Calculated properties

| Compound | Space group | Case | Method | Remark | Result | experiment |
|---|---|---|---|---|---|---|
| delafossite AgInO2 | #166 | -0.8% (11-20) biaxial strain | PBEsol | - | unit cell dimension c 18.67 Å; crystal density 7.282 g cm⁻³; average nearest-neighbor distance ⟨d_NN⟩ 2.077 Å; shortest Ag–X distance (X in the first shell) 2.047 Å; longest Ag bond length in the first coordination shell 2.047 Å; relative change in the (11-20) interplanar spacing 0.791 % | unstrained AgInO2 (3-layer polytype, R-3m): a = 3.276, c = 18.875 Å (powder X-ray diffraction) |
| BrCl2Cs2Cu2I | #38 | uniaxially strained by +4.5% along [001], zero transverse strain | optPBE-vdW | - | calculated band gap E_g 1.56 eV | - |
| scheelite LuNbO4 | #88 | - | HSE06 | - | ΔH_f -3.31 eV atom⁻¹ | - |
| CsF6RbTe | #143 | -0.5% (0001) biaxial strain | PBEsol | - | static dielectric constant ε_0 9.1 | - |
| BaAlAgGe2 | I-4m2 | on the lattice of BaMgAgGe2 | HISS+SOC | - | mean density of states in a window of roughly ±0.2 eV centred on E_F 0.199 states/eV per atom | - |
| CaPdGa2Pb | I4mm | - | PET-OMat-S (machine-learned potential) | - | elastic tensor component C44 20.87 GPa; isotropic Poisson ratio (VRH) 0.365; polycrystalline longitudinal sound velocity 3.228 km s⁻¹; transverse elastic wave velocity in the polycrystal 1.490 km s⁻¹; Debye temperature Θ_D from the average sound velocity 176.0 K | - |
| Al2As2InP | #8 | - | PBEsol | doubtful | static dielectric constant ε_0 12.7 | - |
| As2B2GaN | #156 | - | PBEsol | - | volume per atom 13.1 Å^3/atom | - |
| Br3Cs4I | #65 | - | r²SCAN+D3(BJ)-ATM | doubtful: it includes the strain energy of another functional's geometry | ΔH_f -2.11 eV atom⁻¹ | - |
| NiRhF6 | R-3 | - | OFR2 | - | magnetic moment per atom 0.37 μB per atom | - |
| C6Hf4MoNb | #12 | - | HISS | - | volume per atom 11.7 Å^3/atom | - |
| Ga3In2Sb5 | #160 | - | r²SCANh | - | calculated band gap E_g 0.26 eV | Ga0.6In0.4Sb (alloy, F-43m): band gap 0.4 eV (polycrystal, 300 K, electrical and optical) |
| L12 FePt3 | Pm-3m | - | r2SCAN | not the ground state | lattice parameter a 3.890 Å; crystal density 18.09 g cm⁻³; average nearest-neighbor distance ⟨d_NN⟩ 2.750 Å; shortest Pt–X distance (X in the first shell) 2.750 Å; longest Pt bond length in the first coordination shell 2.750 Å | a = 3.87 Å (L1_2), density 18.42 g/cm³ (isoferroplatinum, calculated from X-ray cell) |
| Ca3Nb2O8 | R-3m | - | vdW-DF2 | doubtful | orientationally averaged effective hole mass (harmonic average) 2.813 m_e | - |
| Pb5SiSn2 | #156 | - | HSE06 | - | ΔH_f 0.29 eV atom⁻¹ | - |
| fluorite-type CoSi2 | Fm-3m | +2% biaxial strain in the (001) plane, other dimensions held | PBEsol | - | mean density of states in a window of roughly ±0.2 eV centred on E_F 0.362 states/eV per atom; average Fermi velocity 7.196 10⁵ m/s; directionally averaged bare plasma frequency 6.265 eV; Drude plasma frequency for light polarized in the basal plane 6.316 eV; intraband plasma energy for polarisation parallel to the c axis 6.162 eV; bulk resistivity × MFP, directional mean 9.432 10⁻¹⁶ Ω m² | unstrained CoSi2 (Fm-3m): plasma energy 5.8 eV (optical) |
| TaNb | Cmme | - | HSEsol | without LO-TO splitting | highest-frequency Γ mode without LO–TO splitting 172 cm-1 | - |
| AlBiTeZn | #8 | - | r2SCAN | - | calculated band gap E_g 0.69 eV | - |
| Cs2I2ORb2 | #139 | - | r²SCAN+D3(BJ)-ATM | - | maximum phonon frequency at Γ (simulation cell) 242.5 cm-1 | - |
| B2 AlNi | #221 | shear strain of +3% between the [110] and [001] directions | r2SCAN | - | calculated band gap E_g 0.00 eV | unstrained AlNi (CsCl structure, Pm-3m): band gap 0 eV (metallic, no gap) |
| F2Mg | #205 | pressurized to 4 GPa | r2SCAN | - | frequency of the lowest Γ-point optical mode (negative values denote imaginary frequencies) 124.4 cm-1; isotropic average of the lattice thermal conductivity tensor at 300 K 12.18 W m⁻¹ K⁻¹; isotopically pure lattice thermal conductivity κ_pure at 300 K, averaged over x, y and z 12.32 W m⁻¹ K⁻¹ | F2Mg (P42/mnm) at ambient pressure: thermal conductivity 14.6 W/(m K) (329 K) |
| FeMn3Ti2 | #166 | - | PBEsol | - | mean density of states in a window of roughly ±0.2 eV centred on E_F 1.088 states/eV per atom; electron spin polarization in an energy window around E_F -7.29 %; Voigt–Reuss–Hill shear modulus 79.36 GPa; VRH-averaged elastic modulus E 212.3 GPa; elastic tensor component C11 317.6 GPa; elastic tensor component C12 172.0 GPa | - |
| La2AsTe | P4/mmm | - | HSE06 | - | calculated band gap E_g 0.00 eV | - |
| BaCaSe4Sr2 | #10 | - | PBEsol | without LO-TO splitting | highest-frequency Γ mode without LO–TO splitting 187 cm-1 | - |